| formula | space group | case | measured | theory | remark | theoretical Eg [eV] |
|---|---|---|---|---|---|---|
| rock salt lithium chloride | Fm-3m | ε_[001] = +1.6%, uniaxial | unstrained LiCl (rock salt, Fm-3m): band gap = 9.4 eV (mostly low-temperature values) | PBE | - | 6.19 |
| tetragonal Ga2Th | I41/amd | +1.6% (001) biaxial strain | unstrained Ga2Th (Cc type, tetragonal, I41/amd): band gap = 0 eV (a metal, no gap) | HSEsol | - | 0.00 |
| tetragonal ZnCd2Pt | P4/mmm | ε_[001] = +1%, uniaxial | - | LDA | - | 0.00 |
| tetragonal InSc2YN4 | I-4m2 | - | - | PBE | - | 0.75 |
| tetragonal Ta2MgCaN4 | I-4m2 | -2.25% (001) biaxial strain | - | PBE | - | 0.00 |
| rhombohedral Ru2BiAsO6 | R3 | at p = 3 GPa | - | r2SCAN | - | 0.00 |
| SnTeSe | - | sheet | - | HSE06 | doubtful: the step to a band edge, which was taken from another method's bands, may not hold here | 0.00 |
| hexagonal B3N2P | P-6m2 | - | - | r2SCAN+rVV10 | - | 0.25 |
| Au4NF | P-43m | at 10 GPa | - | B3LYP | - | 1.27 |
| hexagonal Ga3PAs2 | P63mc | - | - | HSE06@PBE | - | 1.50 |
| monoclinic SnGe3Se3Te | Pm | - | - | r2SCAN | - | 0.68 |
| ScCuOTe | Pmm2 | +2% biaxial strain in the (001) plane | - | HSE06 | - | 0.48 |
| B1 indium(III) nitride | - | - | InN (P63mc): band gap = 0.7 eV (300 K, direct) | revPBE+D3(BJ) | doubtful: so small a gap may close between the k-points | 0.09 |
| tetragonal Ru4WNbTa2 | P4mm | at p = 8 GPa | - | BLYP | - | 0.00 |
| trigonal In2CS | P3m1 | +1% (0001) biaxial strain | - | AM05 | - | 0.00 |
| orthorhombic GeTiO4 | Pmn21 | constrained to the GeSiO4 lattice | - | LDA | - | 2.33 |
| CoPdPt2Ge2Si2 | I4mm | +1.5% biaxial strain in the (001) plane | - | PW91 | - | 0.00 |
| zinc-blende InAs | F-43m | -1.6% biaxial strain in the (001) plane | unstrained InAs (cubic, F-43m): band gap = 0.36 eV (300 K) | PBE0 | - | 0.49 |
| wurtzite boron phosphide | - | -1% (0001) biaxial strain | unstrained BP (F-43m): band gap = 2.0 eV (300 K) | HSE06@PBE | - | 1.66 |
| SnGeO2 | P4mm | - | - | LDA | - | 0.37 |
| TiMoPt2Ni2 | C2/m | +2% biaxial strain in the (001) plane | - | PBEsol | - | 0.00 |
| monoclinic Ge3Si3N8 | Pm | +2.25% (001) biaxial strain | - | HSE06@PBE | - | 4.38 |
| trigonal SnSSe | P3m1 | +1.6% (0001) biaxial strain | SnSSe (alloy, P-3m1): band gap = 1.59 eV (nanostructure, diffuse reflectance) | r2SCANh | - | 1.24 |
| rhombohedral Zn4Mg3O7 | R3m | 14% unlike-species pairs, R3m ordering | - | PBE | - | 1.12 |